Simulation summary

PBEsol run on Bi₂N (I4₁/amd) finished: formation energy per atom = 0.6 eV atom⁻¹
HSE06 run on Mg₉InAl₂ (P4/mmm) (remark: doubtful: it includes the strain energy of another functional's geometry) finished: formation energy per atom = 0.0 eV atom⁻¹
PET-OMAD-S+D3(BJ) (machine-learned potential) run on Na₃AsS₄ (Pmn2₁) finished: formation energy per atom = -0.8 eV atom⁻¹
r2SCAN run on KNa2SbSe3S (Cm) finished: formation energy per atom = -1.0 eV atom⁻¹
r2SCAN run on Cu₃Ni₃Sn₂ (Fmmm) finished: formation energy per atom = 0.0 eV atom⁻¹
BLYP run on Nb6NiGa (Pm-3) (remark: doubtful: it includes the strain energy of another functional's geometry) finished: formation energy per atom = -0.1 eV atom⁻¹
WC run on chalcopyrite CuInS₂ finished: formation energy per atom = -0.5 eV atom⁻¹ [experiment: formation enthalpy -221.7 kJ/mol]
optB86b-vdW run on Ga₂Al₂PAs₃ (Amm2) (remark: doubtful: it includes the strain energy of another functional's geometry) finished: formation energy per atom = -0.4 eV atom⁻¹